* BaPbHfZrO6 [Pmmm, #47]: PBEsol average volume per atom 14.3 Å^3/atom
* Ti3Se2O4 [C2], +3% biaxial strain in the (001) plane: PBE average volume per atom 26.0 Å^3/atom
* Hf2TiN2O [I4/mmm, #139]: PBEsol average volume per atom 10.8 Å^3/atom
* AgInPBr [I212121, #24], at a pressure of 4 GPa: LDA average volume per atom 24.6 Å^3/atom
* InGa2N3 [P3m1, #156]: GFN1-xTB (tight binding) average volume per atom 14.3 Å^3/atom
* NbTiSi2 [Pmmm, #47]: PBE average volume per atom 15.3 Å^3/atom
* Sc2ZnSi [P4/mmm, #123]: SevenNet-l3i5 (machine-learned potential) average volume per atom 17.8 Å^3/atom
* Ni11Ge2Te4 [P4mm, #99], at a pressure of 8 GPa: rVV10 average volume per atom 14.7 Å^3/atom
* TaWTi6C8 [P2/m, #10], ε_[010] = -2.25%, uniaxial: MACE-MPA-0 (machine-learned potential) average volume per atom 10.2 Å^3/atom
* ordered Sn0.25Ge0.75O2 [Immm, #71], ε_[010] = +0.8%, uniaxial: PET-OMat-S+D3(BJ) (machine-learned potential) average volume per atom 10.4 Å^3/atom
* KLiHI [P4mm, #99], +3% (100) biaxial strain: PBE+D3(BJ) average volume per atom 27.6 Å^3/atom
* 3R-indium(II) selenide: MACE-MPA-0+D3(BJ) (machine-learned potential) average volume per atom 30.2 Å^3/atom
* Ti2CoNi3Si6 [Amm2]: PBE average volume per atom 14.0 Å^3/atom
* zirconium orthosilicate (ZrSiO4) [F-43m, #216]: PBE average volume per atom 23.7 Å^3/atom [measured: ZrSiO4 (I41/amd): volume = 10.95 Å³/atom (diffraction)]
* Sc2V2NiCu [P4/mmm, #123]: PET-OMat-S (machine-learned potential) average volume per atom 15.8 Å^3/atom
* 24R-carborundum, +3% (0001) biaxial strain: GFN1-xTB (tight binding) average volume per atom 11.8 Å^3/atom [measured: unstrained SiC (24-layer polytype, R3m): volume = 10.37 Å³/atom (diffraction)]
* KMgScN2 [P-4m2, #115], ε_[001] = +2.4%, uniaxial: PBE+rVV10L average volume per atom 19.7 Å^3/atom
* ordered Ge0.25Si0.75O2 [P3, #143]: AM05 average volume per atom 15.8 Å^3/atom
* ordered GaSb0.75P0.25 [P-43m, #215]: PET-OMat-S (machine-learned potential) average volume per atom 27.6 Å^3/atom
* TlO4Cl [F-43m], +2.25% biaxial strain in the (110) plane: SevenNet-l3i5 (machine-learned potential) average volume per atom 20.1 Å^3/atom [measured: unstrained TlO4Cl (F-43m): volume = 18.36 Å³/atom (diffraction)]
* AlGa2N3 [Cc, #9]: PBEsol average volume per atom 11.1 Å^3/atom
* B2AsSb [P-4m2, #115], +2% (001) biaxial strain: MACE-MPA-0+D3(BJ) (machine-learned potential) average volume per atom 15.9 Å^3/atom
* CuBiH4 [Cmmm, #65], at a pressure of 4 GPa: LDA average volume per atom 9.9 Å^3/atom
* Pb2SrIrO6 [Fm-3m, #225], at a pressure of 9 GPa: CHGNet 0.3.0 (machine-learned potential) average volume per atom 14.6 Å^3/atom